1. Hf3Sc2Zn (P4/mmm, no. 123): PBEsol lowest optical phonon at the zone centre (negative if imaginary) 52.87 cm⁻¹
2. HfZrV10 (C2/m, no. 12), +0.8% (001) biaxial strain: PBEsol (remark: without LO-TO splitting) top optical phonon 267 cm-1
3. BaScZn (P4/mmm, no. 123): HSE06 calculated band gap 0.0 eV
4. Fe3Sn2Pb (P-6m2, no. 187): LDA net moment 1.1 μB/atom
5. BaSrCaF6 (Imm2, no. 44): PBEsol volume 16 Å³/atom
6. PdAg4Sn (C2/m, no. 12): r2SCAN lattice constant a 9.213 Å, lattice constant b 4.333 Å, lattice constant c 5.599 Å, density 10.28 g/cm³, mean distance to the nearest neighbour 2.768 Å, β of the conventional cell 108.4 °
7. FeNi3 (I4/mmm, no. 139), in the unit cell of FePd3: r2SCAN (remark: without LO-TO splitting) top optical phonon 139 cm-1
8. PbPtWO6 (P312, no. 149): HSE06 lowest optical phonon at the zone centre (negative if imaginary) 33.39 cm⁻¹
9. TaAl2F8 (C2/m, no. 12): r2SCAN+rVV10 volume 16 Å³/atom
10. FeCo4 (R-3m, no. 166): PBEsol elastic constant C13 129.7 GPa, elastic constant C33 427.6 GPa, elastic constant C44 70.72 GPa, largest spin moment on one atom 2.355 μB, Poisson's ratio (Hill average) 0.322, longitudinal speed of sound in a polycrystal 6.179 km/s
11. chalcopyrite CdSnAs2: HISS calculated band gap 0.6 eV; vs expt.: band gap 0.26 eV (chalcopyrite, 0 K)
12. MgCdHgS3 (Cm, no. 8): LDA energy of formation -0.8 eV/atom
13. In3Ga3SeS2Te3 (P1): rVV10 shear modulus (Hill average) 13.30 GPa, Young's modulus (Hill average) 33.58 GPa, highest zone-centre vibration of the computed cell 272.6 cm⁻¹, energy of mixing from InGaSeTe and InGaSTe in the Cm structure -0.091 meV/atom, Poisson's ratio (Hill average) 0.262
14. CaCo2O6 (P-31m, no. 162), [11-20] axis strained uniaxially by +0.75%: PBEsol (remark: without LO-TO splitting) top optical phonon 671 cm-1
15. LaTiTaO6 (P-31c, no. 163): PBEsol volume 13 Å³/atom
16. Rb2MgThSe4 (P2/m, no. 10): PET-OMat-S (machine-learned potential) lowest optical phonon at the zone centre (negative if imaginary) 48.98 cm⁻¹
17. LuPd2Sn (Fm-3m): r2SCAN lowest optical phonon at the zone centre (negative if imaginary) 73.52 cm⁻¹, electron-phonon coupling constant λ 0.842, electrons' mean free path at 300 K 4.216 nm; vs expt.: electron–phonon coupling constant 0.58 (polycrystal, by McMillan's formula, inverted McMillan formula from Tc and the Debye temperature)
18. Ta2AlCo5 (C222, no. 21), [100] axis strained uniaxially by +2.4%: MACE-MPA-0 (machine-learned potential) energy relative to the unstrained cell 4.864 meV/atom, uniaxial stress, positive in tension 5.006 GPa
19. RbAuSe (Cmcm, no. 63), in the unit cell of CsAuSe: r2SCANh calculated band gap 2.6 eV
20. Ag2InGaTeSe3 (P1): HSE06 density 5.653 g/cm³, mean distance to the nearest neighbour 2.538 Å, lattice constant a 6.146 Å, lattice constant b 6.233 Å, lattice constant c 7.266 Å, mean distance from In to its 4 nearest neighbours 2.656 Å
21. BaPdO3 (P63mc, no. 186), [11-20] axis strained uniaxially by -1.2%: r2SCAN lattice constant a 5.720 Å, lattice constant c 5.331 Å, density 6.466 g/cm³, mean distance to the nearest neighbour 2.162 Å, shortest distance from O to its first shell of neighbours 2.006 Å, longest distance from O to its first shell of neighbours 2.022 Å
22. In2Al2NAs3 (P3m1, no. 156), in the unit cell of In2Al2NP3: HSE06 (remark: without LO-TO splitting) top optical phonon 565 cm-1
23. Ba2LaNbO6 (I4/m, no. 87), [100] axis strained uniaxially by -1.6%: PET-OMAD-S (machine-learned potential) energy relative to the unstrained cell 1.110 meV/atom, uniaxial stress, positive in tension -1.416 GPa
24. PbGeSn2S3Se (Pm, no. 6): SOGGA volume 24 Å³/atom
25. SrYPt2Ga2 (P-3m1): SOGGA energy of formation -0.9 eV/atom
26. Mg2CdHgTe4 (P3m1, no. 156): r2SCAN mean electron mass 0.11 m_e
27. Ta2AlC (R-3m): HSE06 energy of formation -0.5 eV/atom
28. Ti3Zn2NiInAl2 (Amm2): LDA density of states within about 0.2 eV of the Fermi level 0.738 states/eV per atom
29. Ti2TaSn (Ama2, no. 40): PBEsol elastic Debye temperature 258.1 K
30. 2H-SnS2 (P-3m1), +0.8% uniaxial strain along [11-20]: rev-vdW-DF2 energy relative to the unstrained cell 0.455 meV/atom, uniaxial stress, positive in tension 0.851 GPa
31. YSc2InN4 (Cmmm, no. 65): WC (remark: doubtful) hole mass (harmonic mean over directions) 0.427 m_e
32. GaAsO4 (I-4, no. 82): PBEsol (remark: doubtful) hole mass (harmonic mean over directions) 3.530 m_e, Poisson's ratio (Hill average) 0.253